Task: estimate the SevenNet-l3i5 (machine-learned potential) result for HfZrTi2O8 in P422.
Answer: mean atomic volume 11 A^3/atom

Q: What does PBEsol give for Ir2NiCuAl4 in Cmmm?
A: The mean atomic volume is 13 A^3/atom.

Q: What does PBE give for Hg4Te3Se in P-43m (on the lattice of Cd4Te3Se)?
A: The frequency of the lowest Γ-point optical mode (negative values denote imaginary frequencies) is 11.07 cm^-1.

Task: estimate the GFN1-xTB (tight binding) result for Al4SbPAs2 in Pm.
Answer: mean atomic volume 22 A^3/atom

Task: estimate the PBEsol result for Cr$_{2}$WHfN$_{4}$ in P3m1 ((0001) plane strained biaxially by -2%) (remark: doubtful).
Answer: out-of-plane strain ε$_{⊥}$ for the (0001) orientation 1.055 %

Q: What does PBEsol give for EuPb3 in P4/mmm?
A: The largest single-site spin moment (m$_{max}$) is 6.806 Bohr magnetons.

Task: estimate the PET-OMAD-S (machine-learned potential) result for In$_{3}$Sb$_{2}$As in I-4m2.
Answer: G$_{Hill}$ 21.63 GPa, VRH-averaged elastic modulus E 56.03 GPa, second-order elastic constant C$_{11}$ 78.97 GPa, second-order elastic constant C$_{12}$ 22.18 GPa, second-order elastic constant C$_{13}$ 36.31 GPa and second-order elastic constant C$_{33}$ 62.30 GPa

Q: What does r2SCAN give for a two-dimensional (2D) nanosheet of platinum disulphide (+2% equibiaxial in-plane strain)?
A: The directional harmonic mean hole mass ⟨1/m$_{h}$*⟩⁻¹ is 0.789 m_e, the strain energy is 10.55 meV/atom and the mean in-plane 2D stress (positive = tensile) is 2.326 N/m.

Q: What does PBEsol give for CuAu-ordered In$_{0.5}$Ga$_{0.5}$P (under uniaxial strain of +0.75% in the [110] direction)?
A: The strain energy is 0.267 meV/atom and the σ$_{uniaxial}$ (tensile > 0) is 0.553 GPa.

Q: What does LDA give for LuPb$_{2}$TaO$_{6}$ in R3 (remark: doubtful: it includes the strain energy of another functional's geometry)?
A: The formation energy per atom is -2.5 eV per atom.

Task: estimate the PBE0 result for Cu2GaAlO4 in P-3m1.
Answer: calculated minimum direct band gap 4.638 eV

Q: What does PBEsol give for ordered SnS$_{0.8}$Se$_{1.2}$ in P-3m1?
A: The calculated band gap is 0.4 eV.
When SnS0.8Se1.2 (alloy, P-3m1) is measured, the band gap is 1.53 eV (300 K, piezoreflectance).

Q: What does PBE give for Cr7Hg4Zn2Al2 in Fd-3m?
A: The total magnetic moment per atom is 0.0 μB/atom.

Task: estimate the LDA result for Zn$_{7}$S$_{2}$Se$_{5}$ in R3m.
Answer: mean atomic volume 21 A^3/atom

Task: estimate the PBE+D3(BJ) result for CuAlAsI in R3m (constrained to the CuAlAsBr lattice).
Answer: N(E) within ~0.2 eV of E$_{F}$ 0.331 states/eV per atom and Fermi velocity averaged over the Fermi surface 8.092 10⁵ m/s

Task: estimate the PBEsol result for hcp vanadium metal in P6$_{3}$/mmc.
Answer: density ρ 6.303 g/cm3, ⟨d$_{NN}$⟩ 2.587 angstrom, unit-cell parameter a 2.587 angstrom, unit cell dimension c 4.632 angstrom and ⟨d⟩ from the V site to its 12 NNs 2.671 angstrom
Experiment gives V (cubic, Im-3m) a density of 6110 kg/m³ (298 K).

Q: What does LDA give for MoSn$_{4}$S$_{10}$ in P-3m1 (under an applied pressure of 6 GPa) (remark: doubtful: the average over energy may be far from the value at the Fermi level itself, and can even change the other way)?
A: The N(E) within ~0.4 eV of E$_{F}$ is 0.194 states/eV per atom.

Q: What does PET-MAD-S 1.6 (machine-learned potential) give for TeMoS6 in P4/mmm (at 5 GPa)?
A: The mean atomic volume is 27 A^3/atom.

Q: What does LDA+U give for stannite-type copper zinc tin sulphide?
A: The mean atomic volume is 19 A^3/atom.
When Cu2ZnSnS4 (I-4) is measured, the volume is 20.02 Å³/atom (293 K, diffraction).

Q: What does PET-OMat-S (machine-learned potential) give for GeSi$_{5}$ in Imm2?
A: The G$_{Hill}$ is 57.95 GPa and the VRH-averaged elastic modulus E is 140.9 GPa.

Q: What does GW (G₀W₀@PBE) give for ordered Ge$_{0.25}$Si$_{0.75}$ in Imm2 ((010) plane strained biaxially by +1.5%)?
A: The calculated band gap is 0.8 eV.

Task: estimate the PBEsol result for Ta$_{2}$Cr$_{3}$NbC$_{6}$ in Pmmm (remark: doubtful).
Answer: N(E) within ~0.4 eV of E$_{F}$ 0.538 states/eV per atom

Q: What does GLLB-SC give for WMoSe3Te in P3m1 (-2.25% uniaxial strain along [11-20]) (remark: doubtful)?
A: The average electron effective mass is 0.53 m_e.

Task: estimate the PBEsol0 result for Cd2SSe in P63mc (on the lattice of Hg2SSe).
Answer: calculated minimum direct band gap 1.974 eV